Calculated properties

When CrB (Cmcm) is measured, the volume is 8.55 Å³/atom (diffraction). Calculations on orthorhombic chromium monoboride (CrB) (Cmcm) with HSE yield a volume per atom of 8 A^3/atom.

Experimentally, MnIrSn (F-43m) has a volume of 19.69 Å³/atom (diffraction). With BLYP, we obtain for half-Heusler MnIrSn a volume per atom of 20 A^3/atom.

When Li2BeF4 (R-3) is measured, the volume is 10.82 Å³/atom (diffraction). Calculations on phenakite-type lithium tetrafluoroberyllate with RPBE yield a volume per atom of 12 A^3/atom.

As measured, B6 Br1 K3 O10 (R3m) has a volume of 13.12 Å³/atom (296 K, diffraction). Calculations on rhombohedral B6 Br1 K3 O10 (R3m) with GGA-PBE yield a volume per atom of 14 A^3/atom.

As measured, UO3 (Pm-3m) has a volume of 18.06 Å³/atom (diffraction). With revPBE, we obtain for beta-uranium(VI) oxide (remark: it relaxed far from the starting structure) a volume per atom of 18 A^3/atom.

Experimentally, IrAs3 (Im-3) has a volume of 18.97 Å³/atom (diffraction). Calculations on cubic iridium triarsenide (IrAs3) (Im-3) with vdW-DF2 yield a volume per atom of 22 A^3/atom.

With GGA-PBE, we obtain for cubic In1 Pd1 (Pm-3m) a volume per atom of 18 A^3/atom.

When Bi2S3 (Pnma) is measured, the volume is 25.36 Å³/atom (diffraction). With PET-MAD (a learned potential that was trained on r²SCAN), at its own relaxed structure and not DFT's, we obtain for stibnite-type bismuth(III) sulfide a volume per atom of 26 A^3/atom.

Measurements on Cu2 Rb2 S4 Ti1 (P42/mcm) find a volume of 22.95 Å³/atom (153 K, diffraction). Calculations on tetragonal Cu2 Rb2 S4 Ti1 (P4_2/mcm) with vdW-DF2 yield a volume per atom of 25 A^3/atom.

With AM05, we obtain for defect chalcopyrite zinc gallium selenide a volume per atom of 24 A^3/atom.

Experiment gives SiS2 (Ibam) a volume of 24.96 Å³/atom (diffraction). Calculations on orthorhombic silicon disulfide (Ibam) with MS2 yield a volume per atom of 28 A^3/atom.

When TbPO4 (I41/amd) is measured, the volume is 12.18 Å³/atom (diffraction). With r²SCANh, we obtain for zircon-type terbium orthophosphate a volume per atom of 12 A^3/atom.

Experimentally, Ge1 K4 P4 S12 (C2/c) has a volume of 25.91 Å³/atom (293 K, diffraction). With r²SCAN, we obtain for monoclinic Ge1 K4 P4 S12 (C2/c) a volume per atom of 27 A^3/atom.

When NaH (Fm-3m) is measured, the volume is 14.53 Å³/atom (diffraction). Calculations on cubic sodium hydride (NaH) (Fm-3m) with HSE yield a volume per atom of 14 A^3/atom.

When CaWO4 (I41/a) is measured, the volume is 13.04 Å³/atom (298 K, diffraction). With B3LYP, we obtain for tetragonal calcium tungsten oxide (CaWO4) (I4_1/a) a volume per atom of 14 A^3/atom.

In the lab, LuPd (Pm-3m) shows a volume of 19.91 Å³/atom (diffraction). With PBE0, we obtain for B2 LuPd a volume per atom of 20 A^3/atom.